r²SCAN+rVV10 run on ZrTiNbCu (P4/nmm) finished: volume = 17.3 Å³/atom
r²SCAN run on TlPoF5 (#1) finished: volume = 17.7 Å³/atom
r²SCAN+rVV10 run on K2HgSnTe4 (I-42m) finished: volume = 33.8 Å³/atom
r²SCAN run on TiNbVAl (#216) finished: volume = 16.2 Å³/atom
r²SCAN+rVV10 run on BaHgO2 (#194) finished: volume = 23.4 Å³/atom; vs experimental value: BaHgO2 (P6322): volume 20.59 Å³/atom (diffraction)
r²SCAN+rVV10 run on Li2CuVS4 (I-4) finished: volume = 19.2 Å³/atom
r²SCAN run on MgPt2Bi (#225) finished: volume = 18.6 Å³/atom
HSEsol run on RbCaAs (#129) finished: volume = 34.1 Å³/atom
r²SCAN run on TaIr7 (#123) finished: volume = 14.5 Å³/atom
PBE run on Li2B3C3 (#193) finished: volume = 8.6 Å³/atom
r²SCAN run on Li2RhSb (F-43m) finished: volume = 15.1 Å³/atom
r²SCAN run on FeCoP2 (Pmc21) finished: volume = 11.2 Å³/atom
r²SCAN+rVV10 run on Cs2Pa(O2)F5 (#15) finished: volume = 18.1 Å³/atom
r²SCAN+U run on CuVO3 (#63) finished: volume = 13.7 Å³/atom
r²SCAN run on KCdI3 (#62) finished: volume = 38.6 Å³/atom
r²SCAN run on BiCuF6 (P-31c) finished: volume = 14.2 Å³/atom
r²SCAN run on Mg5Tl (Cm) finished: volume = 23.3 Å³/atom
r²SCAN run on U2V (#191) finished: volume = 17.1 Å³/atom
r²SCAN run on CoSbAs (#9) finished: volume = 17.7 Å³/atom
r²SCAN run on Gd5Ag2Au8In5 (I4/mmm) finished: volume = 21.4 Å³/atom
r²SCAN+rVV10 run on cadmium diarsenide (CdAs2) (#98) finished: volume = 24.9 Å³/atom
r²SCAN run on LuRhO3 (Pnma) finished: volume = 11.1 Å³/atom
r²SCAN+rVV10 run on Li2ZnIn2S5 (#2) finished: volume = 17.9 Å³/atom
r²SCAN+rVV10 run on RbMn2Zn2As3 (#53) finished: volume = 22.1 Å³/atom